Task: estimate the PBE0 result for hexagonal LiI in P63mc.
Answer: computed max. energy gap near E_F 6.215 eV and computed energy gap between occupied and unoccupied states 6.215 eV
In experiments on LiI (P63mc), the optical gap is 6.12 eV (film, exciton spectrum).

Task: estimate the r²SCAN result for a nanosheet of monoclinic GeBiSbTe4 in Pm (1-layer) (remark: doubtful).
Answer: IP 5.3 eV

Q: What does GGA-PBEsol give for a (1 1 1) slab of fcc Co (22.1 Å thick film)?
A: The surface energy σ is 2.5 J/m2.
In the lab, Co (Fm-3m) shows a mean surface energy of 2.282 J/m² (high temperature, near melting point).

Task: estimate the GGA-PBE result for a (10-10) slab of hexagonal HfNi2Sb in P63/mmc (3.7 Å thick film).
Answer: near-Fermi-level density of states (DOS, window half-width ≈ 0.2 eV) 1.073 states/eV per atom

Q: What does GGA-PBEsol give for a (1 0 0) slab of orthorhombic ordered PdGe0.5Si0.5 in Pmn21 (7.0 Å thick film)?
A: The surface energy σ is 1.4 J/m2.

Task: estimate the GGA-PBEsol result for the As_Te defect in a sheet of HfSeTe (dopant: As, 8.33%).
Answer: distance between the outermost atomic planes 3.396 Å, average distance from the dopant site to its 3 nearest neighbors 2.621 Å and ΔA_atom/A_atom -0.383 %

Task: estimate the LDA result for the (100) surface of LaNi2P2 in I4/mmm (6.0 Å film).
Answer: vacuum work function 4.1 eV

Task: estimate the GGA-PBEsol result for rhombohedral ordered Al0.75In0.25Sb0.75As0.25 in R3m.
Answer: incompressibility 54 GPa

Task: estimate the GGA-PBE result for orthorhombic NbPS in Immm.
Answer: near-Fermi-level density of states (DOS, window half-width ≈ 0.2 eV) 0.612 states/eV per atom

Q: What does GGA-PBE give for a (11-20) slab of rhombohedral ordered In0.2Al0.8P0.6As0.4 in R3m (4.0 Å thick film)?
A: The mean nearest-neighbour distance is 2.357 Å, the height difference between the highest and lowest nuclei in the film is 2.674 Å and the closest atom–atom distance is 2.303 Å.

Task: estimate the LDA result for the Pb_Cu defect in stannite-type Cu2ZnGeSe4 (dopant: Pb, 25%).
Answer: computed energy gap between occupied and unoccupied states 0.000 eV

Task: estimate the r²SCAN result for a (1 1 0) slab of zincblende Si0.5Ge0.5 (H-capped slab of thickness 6.0 Å).
Answer: electron affinity 3.1 eV

Q: What does optB88-vdW give for a (1 1 0) slab of orthorhombic ordered Zr0.5Ti0.5Si2 in F222 (6.4 Å thick film)?
A: The computed band gap is 0.0 eV.

Task: estimate the revTPSS result for a nanosheet of orthorhombic ordered SnS1.5Se0.5 in Pmc21 (1-layer) (remark: doubtful).
Answer: electron affinity 5.3 eV

Q: What does r²SCAN give for a neutral Sn-on-Ge antisite (site 3 of 9) in SnGe9 in R3m (30-atom cell)?
A: The near-Fermi-level density of states (DOS, window half-width ≈ 0.4 eV) is 0.035 states/eV per atom.

Q: What does GGA-PBEsol give for a (11-20) slab of rhombohedral ordered AlP0.5Sb0.5 in R3m (8.2 Å thick film)?
A: The IP is 5.2 eV.

Q: What does MACE-MPA-0 (machine-learned potential) give for a (11-20) slab of trigonal CoNiAl in P3m1 (6.5 Å thick film)?
A: The surface energy σ is 1.8 J/m2.

Task: estimate the GGA-PBE result for a (1 0 0) slab of monoclinic HfWO4 in P21 (9.8 Å thick film) (remark: doubtful: it includes the strain energy of another functional's geometry).
Answer: surface energy σ 1.1 J/m2

Q: What does PBE+D3 give for rhombohedral ordered InSe0.5S0.5 in R3m (remark: doubtful: it includes the strain energy of another functional's geometry)?
A: The enthalpy of formation is -0.6 eV atom⁻¹.

Q: What does GGA-PBE give for hexagonal PdPtSi in P-62m (remark: doubtful: it includes the strain energy of another functional's geometry)?
A: The enthalpy of formation is -0.7 eV atom⁻¹.

Task: estimate the PBE+D3(BJ) result for the N_O defect (next to 1 Al and 2 Ga) in monoclinic GaAlO3 in Cm (sublattice concentration 1/18).
Answer: total magnetic moment per cell 1 Bohr magnetons and max. atomic spin moment m_s 0.796 Bohr magnetons

Q: What does GGA-PBE give for orthorhombic ordered Sn0.5Ge0.5O2 in Immm?
A: The isotropic shear modulus μ (Hill approximation) is 93.80 GPa, the Young's modulus (Voigt–Reuss–Hill average) is 239.5 GPa, the Poisson's ratio (Voigt–Reuss–Hill average) is 0.277, the longitudinal sound velocity v_l (polycrystalline) is 6.933 km/s, the transverse wave speed c_T in a polycrystalline solid is 3.852 km/s and the Θ_D (elastic) is 571.3 K.

Task: estimate the GGA-PBEsol result for a (111)-oriented film of Ag2O (thickness ≈ 11 Å).
Answer: unit-cell parameter a 6.652 Å, mean nearest-neighbour distance 2.045 Å and distance between the outermost atomic planes 9.570 Å

Task: estimate the r²SCAN result for tetragonal YSc4N5 in I4/m.
Answer: unit-cell parameter a 7.258 Å and c lattice constant 4.609 Å

Q: What does GGA-PBE give for orthorhombic PtNiGeSi in Pmn21?
A: The near-Fermi-level density of states (DOS, window half-width ≈ 0.2 eV) is 0.270 states/eV per atom.

Q: What does SevenNet-0 (machine-learned potential) give for hexagonal ordered Hf0.5Ti0.5N in P-6m2?
A: The second-order elastic constant C44 is 113.2 GPa, the Poisson's ratio (Voigt–Reuss–Hill average) is 0.311, the longitudinal sound velocity v_l (polycrystalline) is 6.673 km/s, the transverse wave speed c_T in a polycrystalline solid is 3.491 km/s and the Θ_D (elastic) is 527.4 K.

Q: What does LDA give for tetragonal Li3SbO4 in I4/mmm (remark: doubtful: it includes the strain energy of another functional's geometry)?
A: The enthalpy of formation is -2.1 eV atom⁻¹.

Q: What does LDA give for a neutral Se vacancy in Zr2Ge2SeS in P4mm (24-atom cell) (remark: doubtful)?
A: The near-Fermi-level density of states (DOS, window half-width ≈ 0.4 eV) is 0.265 states/eV per atom.

Task: estimate the GGA-PBE result for a (0 0 1) slab of stishovite (SiO2) (5.3 Å thick film).
Answer: IP 7.9 eV
As measured, SiO2 (amorphous) has an ionisation energy of 9.4 eV.

Task: estimate the SevenNet-l3i5 (machine-learned potential) result for NaBiTi2O6 in C2/m.
Answer: volume 16 Å3/atom

Q: What does r²SCAN give for a (1 0 0) slab of tetragonal NaAlGe in P4/nmm (6.2 Å thick film)?
A: The vacuum work function is 3.7 eV.

Task: estimate the rev-vdW-DF2 result for the neutral Vac_S defect (site 1 of 3) in monoclinic Ta2PdS6 in C2/m (periodic cell with 27 atoms).
Answer: near-Fermi-level density of states (DOS, window half-width ≈ 0.4 eV) 0.251 states/eV per atom